Calculated properties

Compound; Symmetry; System; observed; Functional; Remark; Ionization potential [eV]
stishovite (silica); No. 136; (001) slab, 5.4 Å film; SiO2 (amorphous): ionisation energy 9.4 eV; PW91; -; 8.02
orthorhombic antimony selenide; No. 62; sheet, 2 layers; Sb2Se3 (orthorhombic, Pbnm setting, Pnma): ionisation energy 5.13 eV ((100) face, XPS valence band edge and secondary electron cut-off); r2SCAN+rVV10; -; 5.15
rhombohedral MgPbSe2; No. 166; (11-20) slab, 6.1 Å film; -; r2SCAN meta-GGA; -; 4.52
wurtzite boron nitride; -; (11-20) slab, 5.1 Å film; -; r2SCAN meta-GGA; -; 6.84
ordered AlTe0.5Se0.25S0.25; -; sheet; -; DFT (PBEsol); doubtful; 5.03
monoclinic GeN2OSi; No. 4; (100) slab, 9.6 Å film; -; DFT-LDA; -; 7.17
MoTe4Br; P-1; sheet, 2 layers; -; DFT-LDA; -; 5.17
orthorhombic ordered MoS0.5Te1.5; No. 26; sheet, 1 layer; -; optB88-vdW; doubtful; 4.79
ordered CrICl0.5Br1.5; -; sheet; -; HSE06 hybrid DFT; doubtful; 7.21
MgZnO2; P3m1; (11-20) surface, 6.6 Å film; -; revPBE; -; 5.63
GeSn2S3Se3; Cm; sheet, 1 layer; -; DFT-LDA; doubtful; 6.10
cristobalite-like germanium diselenide; No. 122; (110) slab, 10.2 Å film; -; HSE06@PBE; -; 6.69
HfSSe; -; sheet; -; DFT-LDA; -; 5.86
monoclinic BiGeSbTe4; No. 11; sheet, 2 layers; -; rev-vdW-DF2; -; 4.86
Sr2MgB2O6; C2/m; (100) surface, 4.0 Å film; -; r2SCAN+rVV10; -; 4.29
alpha-LiFeO2-type lithium indium oxide; -; (001) slab, 9.3 Å film; -; DFT (PBEsol); -; 5.31